Simulation summary

Compound; Space group; System; measured; Functional; Remark; Result
YSbV2O8; P2, No. 3; -; -; DFT (PBEsol); doubtful; hole effective mass (harmonic mean over directions) 1.870 mₑ
MgLiAgO2; C2/m, No. 12; -; -; optB86b-vdW; -; computed minimum direct energy gap 1.005 eV
Sr2TeH2; I4/mmm, No. 139; -; -; DFT (PBEsol); without LO-TO splitting; highest Γ-point phonon frequency 892 1/cm
ScPdCu4; F-43m; -; -; PET-OMat-S (machine-learned potential); -; "Voigt–Reuss–Hill shear modulus 42.58 GPa; Hill-averaged Young's modulus 114.9 GPa; elastic stiffness constant C11 181.6 GPa; elastic stiffness constant C12 100.1 GPa; elastic stiffness constant C44 43.84 GPa; highest zone-center phonon frequency of the computed cell 326.8 1/cm"
B2PAs; Pmc21, No. 26; biaxially strained by +1.2% in the (001) plane; -; DFT (PBEsol); -; volume 12.8 Å3/atom
AuPtNb6; Pm-3, No. 200; -; -; PBEsol+DMFT; -; "maximum long-time d-shell magnetic moment in the paramagnetic phase 0.172 Bohr magnetons; largest instantaneous d-electron local moment 1.746 Bohr magnetons; quasi-particle mass in units of the bare band mass 1.134"
Cd2MnI6; P-31m; -; -; r2SCAN+rVV10; -; frequency of the lowest Γ-point optical mode (negative values denote imaginary frequencies) 37.33 1/cm
ZrLiNO; P-6m2, No. 187; -; -; hybrid DFT (HSE06); -; computed minimum direct energy gap 2.755 eV
BiZrLaO6; P312, No. 149; keeping the LaZrSbO6 lattice; -; HLE17; -; computed minimum direct energy gap 2.567 eV
Mo6PtAg; Pm-3; -; -; DFT (PBEsol); without LO-TO splitting; highest Γ-point phonon frequency 244 1/cm
Ni7CoTi4; P2/m, No. 10; -; -; TM; doubtful: it includes the strain energy of another functional's geometry; energy of mixing ΔE_mix (reference states: TiCo2 and TiNi2, both in space group Fd-3m) -2.095 meV per atom
GaAlZn3CdNa2Te8; P1, No. 1; -; -; DFT (PBEsol); without LO-TO splitting; highest Γ-point phonon frequency 312 1/cm
AlCuPt2; Fm-3m, No. 225; -; -; DFT (r2SCAN); -; "DOS near E_F (about ±0.2 eV) 0.443 states/eV per atom; mean carrier speed at the Fermi energy 6.594 10⁵ m/s; direction-averaged Drude plasma frequency 7.009 eV; ρ × λ (directional average) 8.349 10⁻¹⁶ Ω m²; energy difference ΔE with respect to the I4/mmm phase 52.74 meV per atom"
ZnCrO4; P2/c; -; -; DFT (PBEsol); -; frequency of the lowest Γ-point optical mode (negative values denote imaginary frequencies) -89.94 1/cm
CsRb3Cl8; Cm; -; -; DFT (PBEsol); -; "frequency of the lowest Γ-point optical mode (negative values denote imaginary frequencies) 21.91 1/cm; direction-averaged optical dielectric constant 3.188; n_∞ (orientational average) 1.786"
Pt2Mg; P-62m, No. 189; -; -; DFT-LDA; -; enthalpy of formation -0.58 eV per atom
ZnAg2GeTe4; I-42m, No. 121; -; -; PET-OMat-S (machine-learned potential); without LO-TO splitting; highest Γ-point phonon frequency 204 1/cm
Co2KP2; I4/mmm, No. 139; -; -; DFT (r2SCAN); without LO-TO splitting; highest Γ-point phonon frequency 400 1/cm
Ti3VRu4; Im-3m; -; -; DFT (PBEsol); -; "Voigt–Reuss–Hill shear modulus 113.2 GPa; Hill-averaged Young's modulus 294.1 GPa; highest zone-center phonon frequency of the computed cell 304.8 1/cm; energy of mixing ΔE_mix (reference states: VRu and TiRu, both in space group Pm-3m) 2.235 meV per atom; Poisson's ratio (Hill) 0.299; polycrystalline P-wave velocity 6.634 km s⁻¹"
Al2Cu2NiRhHf2; P-4m2, No. 115; -; -; PET-OMat-S (machine-learned potential); -; "Voigt–Reuss–Hill shear modulus 33.79 GPa; Hill-averaged Young's modulus 94.30 GPa; elastic stiffness constant C11 201.4 GPa; elastic stiffness constant C12 110.2 GPa; elastic stiffness constant C13 138.3 GPa; elastic stiffness constant C33 177.4 GPa"
AgPt3Mo4; Cmm2, No. 35; -; -; PET-OMat-S (machine-learned potential); -; "Voigt–Reuss–Hill shear modulus 107.8 GPa; Hill-averaged Young's modulus 281.4 GPa; Poisson's ratio (Hill) 0.305; polycrystalline P-wave velocity 5.175 km s⁻¹; polycrystalline shear wave velocity 2.740 km s⁻¹; θ_D^el 365.2 K"
2H-tungsten(IV) selenide; -; +1% strain applied along the [11-20] axis; unstrained WSe2 (2H, P63/mmc): smallest direct gap = 1.78 eV (single crystal, 117 K, A exciton series limit, n = 2 to 5, thickness above 200 nm, exciton absorption series); HSEsol; -; computed minimum direct energy gap 1.867 eV
MgPtSi; F-43m; -; -; HSE12; -; frequency of the lowest Γ-point optical mode (negative values denote imaginary frequencies) 197.2 1/cm
FeB-type titanium monosilicide; -; biaxially strained by +1% in the (001) plane; "TiSi (Pnma): a = 6.55, b = 3.64, c = 4.99 Å (published cell of synthetic TiSi, on the paper's own axes); unstrained TiSi (Pnma): density = 4.32 g/cm³ (X-ray)"; DFT (r2SCAN); -; "unit cell dimension a 6.569 angstrom; unit cell dimension b 3.671 angstrom; unit-cell parameter c 4.963 angstrom; ρ 4.215 g/cc; ⟨d_NN⟩ 2.483 angstrom; minimum first-shell distance around Si 2.403 angstrom"
Pb3Ge2Se2Te3; R3m, No. 160; -; -; DFT (PBEsol); -; average electron effective mass 0.13 mₑ
CaBaO2; P4/mmm, No. 123; -; -; DFT (r2SCAN); without LO-TO splitting; highest Γ-point phonon frequency 358 1/cm
AlCu; Pm-3m, No. 221; biaxially strained by +1.6% in the (001) plane; unstrained AlCu (C2/m): volume = 14.03 Å³/atom (diffraction); DFT (PBEsol); -; volume 12.9 Å3/atom
Nb3Mo5; P4/mmm, No. 123; -; -; DFT (r2SCAN); -; "300 K lattice-scattering resistivity in the basal plane 4.030 μΩ cm; c-axis electron-phonon resistivity at 300 K 5.441 μΩ cm; e-ph coupling constant 0.211; electronic mean free path ℓ at 300 K 21.18 nm"
Al2Cs2As2S; C2/m, No. 12; -; -; DFT (r2SCAN); -; volume 29.6 Å3/atom
PNO; P-4, No. 81; -; PNO (alloy, I-42d): formation enthalpy = -371.7 kJ/mol (298 K, high-temperature solution calorimetry in sodium molybdate melt); LAK; doubtful: it includes the strain energy of another functional's geometry; enthalpy of formation -1.25 eV per atom
CaZn3Te4; Pm; -; -; DFT (PBEsol); doubtful; hole effective mass (harmonic mean over directions) 0.308 mₑ
GaBa2O4; I4/mmm, No. 139; -; -; hybrid DFT (HSE06); -; volume 15.2 Å3/atom